Relaxed structures from a DFT study of Cl on Si's site in RuSi (P213)

They can include metastable forms and reference structures, such as a clean host or a free molecule. Learned potentials proposed many of the starting structures, and made any amorphous part.

A periodic cell (ClRu36Si35, charge +1), relaxed in r2SCAN:
72
Lattice="0 -4.7051 -9.4102 -9.4102 0 4.7051 -4.7051 9.4102 0" pbc="T T T"
Ru -5.302 2.885 -7.606
Si -2.805 -2.747 -7.477
Si -5.127 0.42 -6.666
Si -5.139 5.11 -6.685
Si -5.126 -4.313 -6.649
Ru -7.611 -0.567 -6.493
Ru -2.932 -0.541 -6.486
Ru -7.634 4.153 -6.476
Ru -6.493 -2.93 -5.322
Ru -1.813 -2.912 -5.272
Ru -11.171 1.769 -5.265
Ru -6.505 1.807 -5.267
Si -9.013 -1.977 -5.123
Si -4.308 -1.932 -5.13
Si -8.99 2.756 -5.1
Si -4.309 2.773 -5.13
Ru -8.947 -4.246 -4.252
Si -11.359 -0.424 -4.308
Si -6.589 -0.363 -4.347
Si -1.951 -0.409 -4.289
Si -11.383 4.277 -4.301
Si -6.652 4.312 -4.289
Ru -4.122 5.301 -4.175
Ru -8.824 0.53 -4.109
Ru -4.151 0.575 -4.145
Ru -8.875 5.283 -4.118
Ru -10.041 -1.803 -2.919
Ru -5.273 -1.75 -2.881
Ru -9.981 2.892 -2.911
Ru -5.268 2.925 -2.925
Ru -5.29 7.616 -2.899
Si -12.182 1.921 -2.76
Si -7.467 1.939 -2.775
Si -2.763 1.961 -2.795
Si -7.482 6.64 -2.768
Cl -7.348 -2.653 -2.635
Si -5.108 5.128 -1.952
Si -9.839 0.389 -1.929
Si -5.076 0.468 -1.926
Si -9.766 5.043 -1.886
Ru -2.916 -0.558 -1.804
Ru -12.327 4.099 -1.785
Ru -7.593 4.127 -1.789
Ru -2.908 4.166 -1.814
Ru -7.571 -0.571 -1.729
Ru -6.5 1.785 -0.568
Ru -1.833 1.807 -0.599
Ru -11.144 6.512 -0.563
Ru -6.505 6.49 -0.571
Ru -11.191 1.778 -0.549
Si -9.069 -1.881 -0.363
Si -8.994 2.758 -0.408
Si -4.285 2.773 -0.425
Si -8.928 7.47 -0.376
Si -4.315 7.492 -0.409
Si -11.342 4.278 0.414
Si -6.629 4.295 0.411
Si -6.617 9.01 0.389
Si -6.621 -0.375 0.481
Ru -4.135 5.28 0.543
Ru -8.847 0.556 0.568
Ru -4.143 0.552 0.56
Ru -8.834 5.243 0.559
Ru -9.965 2.905 1.789
Ru -5.261 2.913 1.766
Ru -9.95 7.578 1.784
Si -7.466 1.943 1.923
Si -12.164 6.625 1.943
Si -7.491 6.651 1.94
Si -9.822 0.389 2.794
Si -9.809 5.094 2.78
Ru -12.294 8.813 2.885

A periodic cell (ClRu36Si35, charge -1), relaxed in r2SCAN:
72
Lattice="0 -4.7051 -9.4102 -9.4102 0 4.7051 -4.7051 9.4102 0" pbc="T T T"
Ru -5.29 2.879 -7.61
Si -2.801 -2.758 -7.465
Si -5.131 0.415 -6.669
Si -5.132 5.115 -6.683
Si -5.122 -4.312 -6.642
Ru -7.6 -0.568 -6.484
Ru -2.94 -0.546 -6.486
Ru -7.625 4.155 -6.49
Ru -6.5 -2.935 -5.321
Ru -1.818 -2.913 -5.254
Ru -11.189 1.77 -5.27
Ru -6.49 1.809 -5.27
Si -9.016 -1.977 -5.124
Si -4.307 -1.94 -5.112
Si -8.997 2.765 -5.111
Si -4.3 2.768 -5.134
Si -11.352 -0.42 -4.313
Si -6.583 -0.351 -4.335
Si -1.948 -0.416 -4.295
Si -11.387 4.279 -4.301
Si -6.655 4.302 -4.295
Ru -8.944 -4.25 -4.25
Ru -4.124 5.313 -4.183
Ru -8.818 0.551 -4.14
Ru -4.144 0.568 -4.143
Ru -8.873 5.26 -4.12
Ru -10.05 -1.809 -2.925
Ru -5.261 -1.738 -2.861
Ru -9.986 2.885 -2.915
Ru -5.264 2.917 -2.934
Ru -5.291 7.616 -2.899
Si -12.193 1.918 -2.764
Si -7.463 1.926 -2.766
Si -2.774 1.966 -2.792
Si -7.489 6.635 -2.769
Cl -7.356 -2.598 -2.645
Si -9.838 0.396 -1.952
Si -5.113 5.126 -1.964
Si -5.074 0.473 -1.916
Si -9.775 5.038 -1.892
Ru -2.911 -0.56 -1.799
Ru -12.324 4.094 -1.783
Ru -7.603 4.124 -1.8
Ru -2.912 4.172 -1.814
Ru -7.592 -0.528 -1.717
Ru -11.19 1.769 -0.558
Ru -1.837 1.804 -0.601
Ru -11.136 6.473 -0.567
Ru -6.502 6.485 -0.574
Ru -6.494 1.792 -0.549
Si -9.068 -1.872 -0.366
Si -8.997 2.768 -0.399
Si -4.277 2.773 -0.419
Si -8.933 7.456 -0.375
Si -4.309 7.488 -0.409
Si -11.342 4.279 0.412
Si -6.625 4.282 0.399
Si -6.614 9.005 0.393
Si -6.632 -0.377 0.484
Ru -4.139 5.266 0.535
Ru -8.854 0.566 0.582
Ru -4.14 0.551 0.559
Ru -8.812 5.228 0.567
Ru -9.978 2.913 1.794
Ru -5.258 2.908 1.773
Ru -9.949 7.595 1.788
Si -7.464 1.939 1.929
Si -12.161 6.63 1.937
Si -7.486 6.65 1.939
Si -9.831 0.387 2.798
Si -9.793 5.103 2.79
Ru -12.308 8.821 2.878

A periodic cell (ClRu36Si35, atomic moments summing to 1.1 μB), relaxed in r2SCAN:
72
Lattice="0 -4.7051 -9.4102 -9.4102 0 4.7051 -4.7051 9.4102 0" pbc="T T T"
Ru -5.296 2.887 -7.605
Si -2.802 -2.748 -7.469
Si -5.127 0.421 -6.665
Si -5.132 5.117 -6.681
Si -5.123 -4.31 -6.643
Ru -7.605 -0.566 -6.487
Ru -2.933 -0.539 -6.483
Ru -7.627 4.156 -6.478
Ru -6.494 -2.929 -5.319
Ru -1.816 -2.909 -5.26
Ru -11.181 1.773 -5.266
Ru -6.496 1.81 -5.267
Si -9.013 -1.972 -5.119
Si -4.304 -1.934 -5.12
Si -8.994 2.763 -5.104
Si -4.304 2.776 -5.131
Si -11.354 -0.417 -4.308
Si -6.586 -0.354 -4.338
Si -1.947 -0.407 -4.289
Si -11.384 4.281 -4.298
Si -6.653 4.311 -4.288
Ru -8.944 -4.243 -4.248
Ru -4.124 5.311 -4.176
Ru -8.819 0.544 -4.126
Ru -4.145 0.578 -4.142
Ru -8.873 5.274 -4.115
Ru -10.044 -1.803 -2.918
Ru -5.262 -1.74 -2.873
Ru -9.98 2.89 -2.911
Ru -5.265 2.923 -2.927
Ru -5.29 7.62 -2.897
Si -12.184 1.923 -2.76
Si -7.464 1.933 -2.768
Si -2.767 1.968 -2.791
Si -7.485 6.642 -2.767
Cl -7.345 -2.622 -2.633
Si -5.11 5.13 -1.957
Si -9.835 0.397 -1.939
Si -5.074 0.474 -1.921
Si -9.768 5.04 -1.885
Ru -2.913 -0.554 -1.799
Ru -12.322 4.1 -1.782
Ru -7.594 4.127 -1.793
Ru -2.909 4.173 -1.811
Ru -7.579 -0.543 -1.719
Ru -11.188 1.778 -0.551
Ru -6.495 1.792 -0.555
Ru -1.834 1.81 -0.597
Ru -11.137 6.492 -0.559
Ru -6.502 6.491 -0.572
Si -9.069 -1.872 -0.364
Si -8.993 2.767 -0.401
Si -4.279 2.776 -0.419
Si -8.927 7.465 -0.372
Si -4.311 7.495 -0.407
Si -11.342 4.282 0.417
Si -6.623 4.292 0.407
Si -6.615 9.012 0.393
Si -6.625 -0.376 0.484
Ru -4.136 5.278 0.543
Ru -8.849 0.565 0.576
Ru -4.139 0.555 0.563
Ru -8.819 5.236 0.566
Ru -9.97 2.913 1.794
Ru -5.257 2.914 1.772
Ru -9.946 7.59 1.79
Si -7.462 1.944 1.927
Si -12.16 6.631 1.941
Si -7.488 6.653 1.942
Si -9.825 0.392 2.798
Si -9.8 5.103 2.787
Ru -12.301 8.821 2.883

A periodic cell (ClRu80Si79, atomic moments summing to 1.1 μB), relaxed in r2SCAN:
160
Lattice="4.7051 9.4102 9.4102 9.4102 -4.7051 9.4102 4.7051 9.4102 -9.4102" pbc="T T T"
Ru 6.481 8.788 -6.492
Si 5.105 7.46 -5.134
Si 7.467 8.982 -4.3
Ru 5.28 10.009 -4.157
Si 7.477 13.746 -4.219
Ru 5.268 5.272 -4.147
Ru 4.145 7.635 -2.937
Ru 8.849 7.62 -2.926
Ru 8.855 12.309 -2.918
Si 6.646 6.644 -2.779
Si 6.644 11.345 -2.765
Si 4.291 5.124 -1.96
Si 8.996 5.114 -1.941
Si 9.002 9.81 -1.932
Si 9.004 14.525 -1.93
Ru 6.488 4.143 -1.789
Ru 6.496 8.852 -1.803
Ru 11.201 8.851 -1.796
Ru 2.918 1.776 -0.614
Ru 7.625 6.5 -0.575
Ru 12.292 6.504 -0.593
Ru 7.626 11.194 -0.569
Si 5.111 2.762 -0.428
Si 5.127 7.485 -0.424
Si 9.829 7.467 -0.42
Si 9.828 12.17 -0.413
Si 7.484 4.299 0.4
Si 12.193 4.29 0.4
Si 2.825 4.354 0.352
Si 7.473 8.996 0.406
Si 12.175 8.987 0.404
Si 7.468 13.696 0.416
Ru 0.46 0.454 0.463
Ru 5.277 5.283 0.556
Ru 9.972 5.262 0.563
Ru 5.269 9.967 0.559
Ru 9.977 9.968 0.561
Ru 9.974 14.668 0.561
Ru 8.844 2.919 1.784
Ru 4.153 2.976 1.81
Ru 4.139 7.62 1.788
Ru 8.845 7.621 1.781
Ru 13.5 7.617 1.783
Ru 8.844 12.321 1.786
Ru 8.82 16.991 1.802
Si 6.648 1.937 1.935
Si 11.33 6.649 1.935
Si 6.652 6.654 1.929
Si 6.644 11.343 1.934
Si 11.35 11.34 1.937
Si 11.346 16.029 1.945
Cl 2.074 2.084 2.076
Si 13.696 5.111 2.721
Si 4.345 0.343 2.82
Si 8.999 5.116 2.765
Si 4.333 5.184 2.774
Si 8.992 9.822 2.765
Si 13.691 9.814 2.763
Si 8.994 14.524 2.766
Ru 6.499 4.148 2.9
Ru 11.196 4.136 2.913
Ru 6.492 8.844 2.916
Ru 11.181 8.854 2.923
Ru 11.198 13.54 2.91
Ru 2.978 1.804 4.145
Ru 7.62 1.791 4.136
Ru 12.312 1.78 4.148
Ru 7.62 6.494 4.135
Ru 12.314 6.496 4.139
Ru 7.617 11.194 4.136
Ru 12.324 11.193 4.143
Ru 12.336 15.879 4.149
Si 5.189 2.769 4.327
Si 9.827 2.761 4.289
Si 5.119 7.477 4.296
Si 9.822 7.464 4.289
Si 14.457 7.531 4.345
Si 9.822 12.171 4.284
Si 14.515 12.184 4.295
Si 7.485 -0.417 5.126
Si 7.483 4.295 5.118
Si 12.18 4.297 5.105
Si 7.472 8.991 5.12
Si 12.156 8.996 5.129
Si 7.466 13.698 5.117
Si 12.17 13.692 5.121
Ru 5.283 0.553 5.274
Ru 9.966 0.554 5.27
Ru 5.266 5.26 5.264
Ru 9.971 5.256 5.264
Ru 5.266 9.966 5.27
Ru 9.968 9.97 5.278
Ru 14.667 9.976 5.285
Ru 14.684 14.668 5.273
Ru 8.849 -1.796 6.492
Ru 8.848 2.91 6.491
Ru 4.135 7.613 6.489
Ru 8.856 7.606 6.487
Ru 13.532 7.63 6.52
Ru 8.854 12.331 6.476
Ru 13.54 12.32 6.497
Si 6.645 -2.768 6.632
Si 11.349 1.944 6.625
Si 6.651 6.627 6.64
Si 11.331 6.64 6.649
Si 6.652 11.341 6.626
Si 11.339 11.348 6.647
Si 6.658 1.929 6.651
Si 16.047 11.351 6.654
Si 9.007 0.397 7.482
Si 8.995 5.112 7.47
Si 13.701 5.126 7.459
Si 8.984 9.807 7.467
Si 13.692 9.828 7.487
Ru 11.205 -0.571 7.617
Ru 6.496 4.134 7.621
Ru 11.195 4.14 7.614
Ru 6.51 8.813 7.587
Ru 11.182 8.846 7.636
Ru 15.902 8.838 7.621
Ru 15.895 13.538 7.624
Ru 7.631 1.778 8.848
Ru 12.338 1.815 8.825
Ru 7.623 6.483 8.846
Ru 12.319 6.487 8.848
Ru 17.027 11.184 8.842
Ru 12.313 11.2 8.855
Si 9.816 -1.986 8.989
Si 9.831 2.756 8.996
Si 5.104 7.481 8.998
Si 9.811 7.47 9.004
Si 14.523 7.465 8.998
Si 14.524 12.172 8.996
Si 7.474 4.281 9.823
Si 12.174 4.291 9.818
Si 7.425 8.987 9.818
Si 12.164 8.996 9.833
Ru 10.007 0.548 9.981
Ru 9.972 5.257 9.973
Ru 9.956 9.982 10.009
Ru 14.672 9.967 9.974
Ru 8.85 2.903 11.199
Ru 8.841 7.608 11.2
Ru 13.551 7.616 11.195
Si 11.346 1.938 11.348
Si 11.35 6.626 11.345
Si 16.043 11.342 11.35
Si 8.995 5.107 12.173
Si 13.703 5.114 12.174
Si 13.704 9.818 12.177
Ru 11.197 4.135 12.328
Ru 11.223 8.828 12.333
Ru 15.901 8.839 12.324
Ru 11.229 -0.55 12.394
Ru 12.329 6.484 13.548
Ru 12.31 1.792 13.557
Si 9.83 7.452 13.699
Si 14.528 7.465 13.7
Si 12.177 4.287 14.533
Si 13.704 5.096 16.901

A periodic cell (ClRu80Si79, charge +1), relaxed in r2SCAN:
160
Lattice="4.7051 9.4102 9.4102 9.4102 -4.7051 9.4102 4.7051 9.4102 -9.4102" pbc="T T T"
Ru 6.485 8.795 -6.489
Si 5.105 7.459 -5.132
Si 7.474 8.985 -4.3
Ru 5.291 10.008 -4.161
Si 7.482 13.746 -4.216
Ru 5.266 5.273 -4.147
Ru 4.147 7.643 -2.933
Ru 8.852 7.621 -2.92
Ru 8.855 12.31 -2.909
Si 6.648 6.645 -2.776
Si 6.645 11.346 -2.756
Si 4.292 5.126 -1.958
Si 8.997 5.115 -1.937
Si 9 9.814 -1.931
Si 9.005 14.523 -1.925
Ru 6.491 4.146 -1.788
Ru 6.497 8.852 -1.802
Ru 11.199 8.852 -1.797
Ru 2.917 1.776 -0.609
Ru 7.621 6.499 -0.572
Ru 12.289 6.507 -0.591
Ru 7.624 11.193 -0.562
Si 5.108 2.769 -0.425
Si 5.126 7.484 -0.42
Si 9.828 7.467 -0.416
Si 9.826 12.171 -0.407
Si 7.484 4.298 0.402
Si 12.191 4.29 0.399
Si 2.827 4.351 0.351
Si 7.471 8.994 0.408
Si 12.168 8.984 0.406
Si 7.467 13.695 0.418
Ru 0.457 0.453 0.458
Ru 5.274 5.277 0.554
Ru 9.971 5.263 0.564
Ru 5.268 9.97 0.56
Ru 9.977 9.973 0.559
Ru 9.975 14.67 0.56
Ru 8.844 2.915 1.787
Ru 4.141 2.975 1.827
Ru 4.14 7.618 1.79
Ru 8.844 7.62 1.784
Ru 13.504 7.622 1.782
Ru 8.844 12.32 1.79
Ru 8.816 16.988 1.808
Si 6.651 1.938 1.939
Si 6.652 6.652 1.932
Si 11.328 6.652 1.934
Si 6.643 11.343 1.94
Si 11.349 11.34 1.943
Si 11.343 16.029 1.949
Cl 2.068 2.066 2.069
Si 13.688 5.105 2.721
Si 4.349 0.347 2.827
Si 8.999 5.115 2.765
Si 4.339 5.188 2.779
Si 8.99 9.823 2.763
Si 13.688 9.813 2.773
Si 8.993 14.524 2.766
Ru 6.499 4.148 2.903
Ru 11.195 4.138 2.914
Ru 6.493 8.842 2.917
Ru 11.18 8.856 2.927
Ru 11.198 13.542 2.914
Ru 2.976 1.824 4.142
Ru 7.621 1.79 4.14
Ru 7.622 6.488 4.138
Ru 12.32 6.495 4.134
Ru 7.617 11.192 4.141
Ru 12.324 11.194 4.149
Ru 12.313 1.779 4.152
Ru 12.336 15.883 4.151
Si 5.19 2.777 4.338
Si 9.828 2.761 4.292
Si 5.119 7.477 4.3
Si 9.823 7.463 4.291
Si 9.821 12.169 4.287
Si 14.516 12.183 4.3
Si 14.46 7.532 4.353
Si 7.482 -0.417 5.128
Si 7.485 4.291 5.119
Si 12.179 4.297 5.105
Si 7.47 8.989 5.122
Si 12.155 8.996 5.131
Si 7.464 13.696 5.119
Si 12.17 13.693 5.121
Ru 5.275 0.558 5.267
Ru 9.965 0.555 5.271
Ru 5.269 5.261 5.268
Ru 9.973 5.258 5.263
Ru 5.263 9.967 5.269
Ru 9.966 9.969 5.278
Ru 14.667 9.975 5.279
Ru 14.68 14.669 5.272
Ru 8.849 -1.798 6.494
Ru 8.849 2.908 6.495
Ru 4.136 7.609 6.491
Ru 8.856 7.603 6.49
Ru 13.528 7.627 6.524
Ru 8.855 12.333 6.479
Ru 13.541 12.32 6.502
Si 6.643 -2.766 6.632
Si 11.35 1.947 6.625
Si 6.653 6.622 6.642
Si 6.654 11.338 6.625
Si 11.337 11.35 6.649
Si 6.66 1.923 6.656
Si 11.327 6.642 6.655
Si 16.047 11.35 6.658
Si 9.006 0.396 7.479
Si 8.996 5.112 7.471
Si 13.705 5.13 7.462
Si 8.981 9.806 7.466
Si 13.693 9.828 7.488
Ru 11.203 -0.574 7.619
Ru 6.497 4.125 7.624
Ru 11.197 4.141 7.617
Ru 6.512 8.808 7.586
Ru 11.18 8.848 7.648
Ru 15.901 8.838 7.622
Ru 15.896 13.542 7.624
Ru 12.336 1.815 8.827
Ru 7.62 6.481 8.848
Ru 17.027 11.185 8.848
Ru 7.643 1.774 8.857
Ru 12.32 6.489 8.851
Ru 12.311 11.2 8.856
Si 9.814 -1.988 8.986
Si 9.837 2.756 9.004
Si 5.099 7.48 9.001
Si 9.808 7.468 9.007
Si 14.524 7.467 9.003
Si 14.524 12.172 8.998
Si 7.473 4.281 9.827
Si 12.174 4.292 9.822
Si 7.424 8.979 9.815
Si 12.163 8.999 9.84
Ru 10.007 0.542 9.999
Ru 9.971 5.259 9.975
Ru 9.95 9.996 10.008
Ru 14.671 9.969 9.973
Ru 8.85 2.901 11.204
Ru 8.838 7.613 11.204
Ru 13.55 7.613 11.199
Si 11.353 6.626 11.349
Si 11.349 1.945 11.351
Si 16.038 11.34 11.356
Si 8.994 5.108 12.175
Si 13.704 5.113 12.177
Si 13.704 9.817 12.179
Ru 11.195 4.136 12.331
Ru 11.223 8.828 12.334
Ru 15.9 8.839 12.327
Ru 11.235 -0.567 12.388
Ru 12.313 1.789 13.56
Ru 12.33 6.482 13.551
Si 9.831 7.451 13.702
Si 14.528 7.463 13.703
Si 12.176 4.286 14.534
Si 13.703 5.092 16.9

A periodic cell (ClRu36Si35, charge +1), relaxed in HSE06 with forces of up to 0.18 eV/Å left:
72
Lattice="0 -4.7051 -9.4102 -9.4102 0 4.7051 -4.7051 9.4102 0" pbc="T T T"
Ru -5.312 2.898 -7.619
Si -2.795 -2.745 -7.472
Si -5.124 0.419 -6.669
Si -5.126 5.114 -6.695
Si -5.12 -4.318 -6.648
Ru -7.624 -0.58 -6.48
Ru -2.946 -0.555 -6.474
Ru -7.644 4.141 -6.464
Ru -6.478 -2.943 -5.327
Ru -1.794 -2.921 -5.281
Ru -11.156 1.763 -5.276
Ru -6.493 1.795 -5.276
Si -9.008 -1.986 -5.113
Si -4.306 -1.939 -5.125
Si -8.993 2.755 -5.096
Si -4.311 2.766 -5.125
Si -6.599 -0.358 -4.35
Ru -8.954 -4.25 -4.259
Si -11.363 -0.418 -4.314
Si -1.955 -0.406 -4.293
Si -11.393 4.286 -4.3
Si -6.654 4.314 -4.296
Ru -4.115 5.306 -4.157
Ru -8.818 0.548 -4.102
Ru -4.145 0.585 -4.128
Ru -8.859 5.295 -4.109
Ru -10.041 -1.787 -2.934
Ru -5.293 -1.743 -2.889
Ru -9.986 2.908 -2.92
Ru -5.276 2.937 -2.933
Ru -5.294 7.629 -2.911
Si -12.176 1.925 -2.756
Si -7.463 1.94 -2.768
Si -2.757 1.964 -2.79
Si -7.477 6.646 -2.764
Cl -7.332 -2.633 -2.629
Si -5.107 5.125 -1.953
Si -9.837 0.39 -1.937
Si -5.076 0.466 -1.926
Si -9.764 5.043 -1.895
Ru -2.932 -0.566 -1.794
Ru -12.345 4.086 -1.775
Ru -7.612 4.118 -1.779
Ru -2.925 4.15 -1.801
Ru -7.589 -0.599 -1.728
Ru -11.178 1.766 -0.562
Ru -6.493 1.774 -0.574
Ru -1.816 1.797 -0.61
Ru -11.142 6.506 -0.595
Ru -6.492 6.481 -0.581
Si -9.067 -1.892 -0.354
Si -8.998 2.754 -0.403
Si -4.289 2.768 -0.417
Si -8.931 7.467 -0.375
Si -4.314 7.483 -0.405
Si -11.352 4.279 0.407
Si -6.634 4.297 0.407
Si -6.627 9.014 0.386
Si -6.627 -0.378 0.475
Ru -8.833 0.566 0.577
Ru -4.138 0.563 0.572
Ru -8.827 5.261 0.57
Ru -4.126 5.287 0.556
Ru -9.973 2.921 1.78
Ru -5.267 2.926 1.76
Ru -9.957 7.59 1.772
Si -7.46 1.947 1.93
Si -12.157 6.625 1.947
Si -7.484 6.655 1.946
Si -9.817 0.391 2.784
Si -9.805 5.091 2.778
Ru -12.31 8.798 2.894

A periodic cell (ClRu36Si35, net moment 1 μB), relaxed in HSE06 with forces of up to 0.12 eV/Å left:
72
Lattice="0 -4.7051 -9.4102 -9.4102 0 4.7051 -4.7051 9.4102 0" pbc="T T T"
Ru -5.306 2.899 -7.618
Si -2.794 -2.746 -7.464
Si -5.123 0.419 -6.667
Si -5.119 5.12 -6.689
Si -5.118 -4.314 -6.643
Ru -7.617 -0.58 -6.473
Ru -2.947 -0.553 -6.472
Ru -7.636 4.144 -6.467
Ru -6.477 -2.94 -5.322
Ru -1.794 -2.918 -5.267
Ru -11.176 1.768 -5.282
Ru -6.481 1.8 -5.279
Si -9.009 -1.977 -5.105
Si -4.302 -1.94 -5.117
Si -9.001 2.763 -5.104
Si -4.305 2.769 -5.124
Ru -8.952 -4.242 -4.252
Si -11.353 -0.411 -4.314
Si -1.951 -0.404 -4.294
Si -6.6 -0.345 -4.338
Si -11.395 4.292 -4.295
Si -6.653 4.311 -4.295
Ru -4.119 5.313 -4.152
Ru -8.81 0.574 -4.135
Ru -4.139 0.588 -4.125
Ru -8.855 5.284 -4.109
Ru -10.051 -1.795 -2.931
Ru -5.283 -1.734 -2.89
Ru -9.984 2.908 -2.921
Ru -5.274 2.935 -2.932
Ru -5.294 7.633 -2.909
Si -12.174 1.929 -2.757
Si -7.462 1.933 -2.766
Si -2.758 1.967 -2.787
Si -7.48 6.648 -2.763
Cl -7.331 -2.591 -2.614
Si -9.83 0.396 -1.956
Si -5.109 5.128 -1.954
Si -5.076 0.467 -1.922
Si -9.765 5.041 -1.895
Ru -2.93 -0.567 -1.787
Ru -12.341 4.087 -1.77
Ru -7.609 4.117 -1.783
Ru -2.928 4.154 -1.8
Ru -7.599 -0.559 -1.707
Ru -11.172 1.764 -0.564
Ru -6.486 1.785 -0.566
Ru -1.818 1.801 -0.61
Ru -11.137 6.461 -0.584
Ru -6.489 6.483 -0.58
Si -9.063 -1.884 -0.356
Si -8.997 2.762 -0.398
Si -4.281 2.771 -0.41
Si -8.938 7.456 -0.371
Si -4.311 7.487 -0.403
Si -11.35 4.277 0.413
Si -6.626 4.295 0.405
Si -6.624 9.016 0.391
Si -6.632 -0.38 0.477
Ru -8.834 0.577 0.585
Ru -4.135 0.566 0.575
Ru -8.807 5.248 0.575
Ru -4.126 5.288 0.558
Ru -9.976 2.926 1.784
Ru -5.263 2.927 1.766
Ru -9.956 7.607 1.778
Si -7.455 1.948 1.935
Si -12.154 6.634 1.943
Si -7.483 6.657 1.948
Si -9.82 0.395 2.789
Si -9.798 5.101 2.783
Ru -12.318 8.81 2.895

A periodic cell (ClRu36Si35, charge -1), relaxed in HSE06 with forces of up to 0.12 eV/Å left:
72
Lattice="0 -4.7051 -9.4102 -9.4102 0 4.7051 -4.7051 9.4102 0" pbc="T T T"
Ru -5.302 2.89 -7.624
Si -2.796 -2.755 -7.462
Si -5.126 0.411 -6.671
Si -5.114 5.124 -6.694
Si -5.115 -4.32 -6.643
Ru -7.609 -0.585 -6.47
Ru -2.949 -0.562 -6.473
Ru -7.629 4.14 -6.487
Ru -6.484 -2.949 -5.328
Ru -1.798 -2.917 -5.261
Ru -11.191 1.766 -5.285
Ru -6.473 1.796 -5.285
Si -9.011 -1.982 -5.105
Si -4.304 -1.954 -5.114
Si -9.008 2.767 -5.114
Si -4.304 2.763 -5.126
Si -11.351 -0.413 -4.32
Si -1.949 -0.411 -4.297
Si -6.601 -0.339 -4.333
Si -11.399 4.297 -4.291
Si -6.652 4.304 -4.307
Ru -8.948 -4.242 -4.249
Ru -8.813 0.582 -4.152
Ru -4.122 5.314 -4.158
Ru -4.133 0.58 -4.128
Ru -8.853 5.261 -4.115
Ru -10.064 -1.805 -2.94
Ru -5.272 -1.732 -2.89
Ru -9.994 2.898 -2.926
Ru -5.278 2.927 -2.942
Ru -5.298 7.631 -2.908
Si -12.182 1.922 -2.761
Si -7.467 1.929 -2.765
Si -2.765 1.966 -2.789
Si -7.485 6.639 -2.768
Cl -7.328 -2.554 -2.598
Si -9.836 0.398 -1.972
Si -5.112 5.123 -1.964
Si -5.079 0.466 -1.921
Si -9.767 5.035 -1.906
Ru -2.931 -0.577 -1.787
Ru -12.34 4.077 -1.771
Ru -7.613 4.114 -1.791
Ru -2.928 4.152 -1.801
Ru -7.618 -0.525 -1.703
Ru -11.178 1.757 -0.569
Ru -6.486 1.789 -0.56
Ru -1.827 1.795 -0.617
Ru -11.133 6.43 -0.588
Ru -6.487 6.475 -0.585
Si -9.062 -1.884 -0.356
Si -9.001 2.763 -0.397
Si -4.282 2.767 -0.412
Si -8.941 7.441 -0.373
Si -4.308 7.482 -0.405
Si -11.353 4.273 0.41
Si -6.624 4.285 0.397
Si -6.621 9.01 0.391
Si -6.643 -0.375 0.477
Ru -8.843 0.579 0.596
Ru -4.132 0.562 0.57
Ru -8.791 5.236 0.583
Ru -4.128 5.275 0.554
Ru -9.986 2.926 1.781
Ru -5.265 2.92 1.767
Ru -9.969 7.612 1.774
Si -7.458 1.944 1.935
Si -12.159 6.633 1.939
Si -7.48 6.651 1.944
Si -9.822 0.393 2.792
Si -9.79 5.101 2.788
Ru -12.322 8.809 2.892

A periodic cell (ClRu36Si35, charge +1), relaxed in DD-RSH-CAM with forces of up to 0.11 eV/Å left:
72
Lattice="0 -4.7051 -9.4102 -9.4102 0 4.7051 -4.7051 9.4102 0" pbc="T T T"
Ru -5.309 2.892 -7.613
Si -2.798 -2.745 -7.473
Si -5.125 0.419 -6.669
Si -5.13 5.113 -6.691
Si -5.121 -4.316 -6.648
Ru -7.618 -0.573 -6.485
Ru -2.94 -0.547 -6.477
Ru -7.638 4.148 -6.468
Ru -6.483 -2.938 -5.326
Ru -1.802 -2.917 -5.276
Ru -11.16 1.766 -5.271
Ru -6.498 1.8 -5.272
Si -9.01 -1.981 -5.115
Si -4.307 -1.935 -5.126
Si -8.992 2.758 -5.097
Si -4.311 2.77 -5.126
Ru -8.951 -4.251 -4.259
Si -11.361 -0.42 -4.311
Si -6.596 -0.361 -4.349
Si -1.955 -0.407 -4.291
Si -11.388 4.283 -4.301
Si -6.652 4.314 -4.293
Ru -4.118 5.305 -4.165
Ru -8.821 0.544 -4.105
Ru -4.149 0.583 -4.136
Ru -8.864 5.291 -4.113
Ru -10.042 -1.793 -2.926
Ru -5.289 -1.75 -2.885
Ru -9.983 2.9 -2.916
Ru -5.273 2.929 -2.929
Ru -5.291 7.622 -2.905
Si -12.178 1.923 -2.757
Si -7.465 1.937 -2.768
Si -2.759 1.963 -2.791
Si -7.481 6.646 -2.765
Cl -7.345 -2.645 -2.637
Si -5.108 5.125 -1.953
Si -9.837 0.389 -1.934
Si -5.077 0.464 -1.926
Si -9.765 5.043 -1.893
Ru -2.924 -0.561 -1.798
Ru -12.337 4.09 -1.777
Ru -7.604 4.122 -1.784
Ru -2.918 4.158 -1.805
Ru -7.58 -0.591 -1.731
Ru -11.182 1.771 -0.555
Ru -6.495 1.779 -0.57
Ru -1.823 1.804 -0.606
Ru -11.147 6.507 -0.586
Ru -6.498 6.485 -0.577
Si -9.068 -1.888 -0.359
Si -8.997 2.756 -0.404
Si -4.288 2.771 -0.419
Si -8.932 7.469 -0.378
Si -4.314 7.486 -0.406
Si -11.348 4.278 0.411
Si -6.632 4.296 0.408
Si -6.624 9.014 0.387
Si -6.625 -0.379 0.475
Ru -4.13 5.286 0.549
Ru -8.839 0.562 0.572
Ru -4.142 0.559 0.566
Ru -8.83 5.254 0.564
Ru -9.969 2.914 1.785
Ru -5.263 2.919 1.763
Ru -9.952 7.584 1.777
Si -7.461 1.946 1.928
Si -12.158 6.625 1.944
Si -7.487 6.654 1.944
Si -9.819 0.391 2.787
Si -9.806 5.092 2.779
Ru -12.301 8.803 2.889
